{"compound": "Al1 As1 B1 N1", "space_group": "P-6m2", "system": "ε_biax = +1% in the (0001) plane, all other strains zero", "method": "PBE+D3", "electron band mass [m₀]": 0.25}
{"compound": "potassium iron hafnium oxide KFeHf₂O₆", "space_group": "Amm2", "method": "hybrid DFT (HSE06)", "remark": "not the ground state", "calculated band gap [eV]": 2.77}
{"compound": "FeNi2Ge", "space_group": "P4/mmm", "system": "-1% biaxial strain in the (001) plane", "method": "SevenNet-0 (machine-learned potential)", "remark": "not the ground state", "strain energy per atom [meV per atom]": 1.031, "direction-averaged in-plane stress σip (positive for tension) [GPa]": -1.457}
{"compound": "titanium nitride TiN", "method": "WC", "remark": "doubtful", "average electron speed at the Fermi level [10⁵ m/s]": 7.308}
{"compound": "intermetallic ThAu₂Al₂", "space_group": "P4/nmm", "method": "PET-OMat-S (machine-learned potential)", "C44 [GPa]": 58.37, "Hill-averaged Poisson ratio": 0.311, "isotropic aggregate VP [km s⁻¹]": 4.012, "polycrystalline shear wave velocity [km s⁻¹]": 2.103, "Debye temperature from elastic constants [K]": 256.3}
{"compound": "rock-salt CsF", "space_group": "Fm-3m", "system": "+1% biaxial strain in the (001) plane", "method": "DFT-PBEsol", "remark": "without LO-TO splitting", "highest phonon wavenumber at q = 0 (without LO–TO splitting) [cm⁻¹]": 122, "expt.": "CsF (Fm-3m): highest zone-centre phonon 127 cm⁻¹ (film, far-infrared transmission)"}
{"compound": "CuSn4As3", "space_group": "P-6m2", "method": "PBE+D3", "remark": "doubtful: it includes the strain energy of another functional's geometry", "formation energy [eV atom⁻¹]": 0.15}
{"compound": "WZ AlAs", "system": "biaxially strained by +2% in the (0001) plane", "method": "DFT-PBE", "calculated direct band gap [eV]": 1.299, "expt.": "unstrained AlAs (F-43m): smallest direct gap 3.02 eV (298 K, at zone centre)"}
{"compound": "intermetallic VMn₂Sn", "space_group": "Fm-3m", "method": "MACE-MPA-0 (machine-learned potential)", "compression modulus [GPa]": 119}
{"compound": "Ge2 Si2 Ti3 V1", "space_group": "Pm", "method": "DFT (r2SCAN)", "cell volume per atom [Å3/atom]": 14.9}
{"compound": "SnSb2O6", "space_group": "R3", "system": "+1% uniaxial strain along [11-20]", "method": "PBE+D3(BJ)", "lattice parameter c [Å]": 14.74, "ρ [g/cc]": 5.626, "mean NN distance [Å]": 2.044, "shortest Sn–X distance (X in the first shell) [Å]": 2.057, "longest Sn bond length in the first coordination shell [Å]": 2.217, "avg. transverse strain εT [%]": -0.432}
{"compound": "As2 Ge1 Pb1", "system": "two-dimensional crystal", "method": "PBE+D3(BJ)", "remark": "doubtful: the smearing may have much effect on the result", "mean in-plane stiffness (2D Young's modulus) [N/m]": 52.71}